Calculated properties

Measurements on EuCuSb (P63/mmc) find a saturation moment per atom of 2.067 μB (hexagonal ABC-type layered, single crystal, 2 K, magnetisation). At the r2SCAN meta-GGA level, EuCuSb (P63/mmc) shows a saturation magnetisation μ_0M_s of 1.10 T and a spin polarization at the Fermi level of 95 %.
At the r2SCAN meta-GGA level, Sc₈Zr₂In (C2/m) shows a saturation magnetisation μ_0M_s of 0.095 T and a spin polarization at the Fermi level of 3 %.
At the r2SCAN+rVV10 level, Cs₂CdI₂Cl₂ (I4/mmm) shows an energy offset between the first and second valence bands of 0.00 eV.
According to r2SCAN meta-GGA, Zr3RhPd2Zn3 (P-62m) has a ΔEf of -0.60 eV per atom.
At the r2SCAN+U level, TlUV₂O₈ (P3̄m1) shows a magnetic moment of 0.08 μB/atom.
At the r2SCAN meta-GGA level, Ca₂Ni₄ZnSn₃ (P4̄m2) shows an unsigned quadrupole coupling constant (QCC) of Zn of 9.28 MHz and a highest-frequency Zn NQR line of 2.78 MHz.
At the r2SCAN meta-GGA level, Li₂BiPuS₄ (P2/m) shows an electron effective mass m* of 16.00 mₑ.
According to r2SCAN meta-GGA, Li₅Nb₆O₁₈ (P1) has a 44 component of the elastic stiffness tensor in Voigt notation of 66.8 GPa, a 55 component of the elastic stiffness tensor in Voigt notation of 69.9 GPa, a 66 component of the elastic stiffness tensor in Voigt notation of 68.9 GPa, a 14 component of the elastic stiffness tensor in Voigt notation of -2.6 GPa, a 15 component of the elastic stiffness tensor in Voigt notation of -11.6 GPa and a 16 component of the elastic stiffness tensor in Voigt notation of 3.9 GPa.